Calculated properties

HfSnO4 (Cmmm) (+2.4% uniaxial strain along [001], other dimensions held) was studied in PET-MAD-S 1.6+D3(BJ) (machine-learned potential) (remark: without LO-TO splitting), where its ω_max(Γ) equals 762 cm-1. Pt2Cd3Sn (R3m) was studied in PET-MAD-S 1.6 (machine-learned potential), where its elastic stiffness c44 equals 16.87 GPa. Within r2SCAN meta-GGA, Hg3P2 (Pn-3m) is found to have a density of states within about 0.2 eV of the Fermi energy of 0.331 states/eV per atom. Within DFT (PBE), ZnSiN2 (R3m) is found to have an effective mass of electrons of 0.20 m_e. hexagonal close-packed Lu (pressure: 2 GPa) was studied in DFT (PBEsol), where its ρλ figure of merit for c-axis transport equals 5.673 10⁻¹⁶ Ω m². cubic ZnTiIr2 (No. 225) (-2.4% equibiaxial strain in (111), other strain components zero) was studied in DFT (PBE), where its nearest-neighbor distance averaged over all atoms equals 2.596 Å, its min. Ti–1NN distance equals 2.596 Å and its first-shell Ti bond distance (max.) equals 2.654 Å. NaAg4As2 (R-3m) was studied in DFT (PBEsol), where its density equals 7.354 g cm⁻³, its nearest-neighbor distance averaged over all atoms equals 2.712 Å, its lattice parameter a equals 4.459 Å, its unit cell dimension c equals 23.77 Å and its average distance from the As site to its 10 nearest neighbors equals 2.904 Å. Within r2SCAN meta-GGA, SrIn (Pm-3m) (remark: doubtful) is found to have a nearest-neighbor distance averaged over all atoms of 3.518 Å and an average distance from the In site to its 8 nearest neighbors of 3.518 Å. In the lab, unstrained Y (P63/mmc) shows a volume of 33.01 Å³/atom (diffraction). hcp Y (No. 194) ((0001) biaxial strain, ε = +2.4%) was studied in r2SCAN meta-GGA, where its average volume per atom equals 34.7 Å3/atom. In4N3As (Pmm2) (at 5 GPa) was studied in DFT (PBEsol), where its first-shell In bond distance (max.) equals 2.180 Å and its volume strain εV equals -4.243 %. cubic ordered Cd0.25Zn0.75Te (No. 215) was studied in HSE06@PBE, where its theoretical Eg (direct) equals 1.905 eV. Within DFT (PBE), tetragonal LuTaO4 (No. 115) is found to have a hole conductivity effective mass (directional harmonic mean) of 1.397 m_e. Sc2InAl3N6 (Cm) (-1.5% biaxial strain in the (001) plane) was studied in r2SCAN meta-GGA, where its effective mass of electrons equals 0.59 m_e. Within DFT (PBEsol), a freestanding sheet of Sn2CO2 (biaxial in-plane strain ε = +3%) is found to have an electron affinity (EA) of 6.16 eV. cubic Mg3PbF8 (No. 221) was studied in LDA (VWN), where its effective mass of electrons equals 0.77 m_e. Within DFT (PBEsol), Ti2CuAl (Pmmm) is found to have an average volume per atom of 14.7 Å3/atom.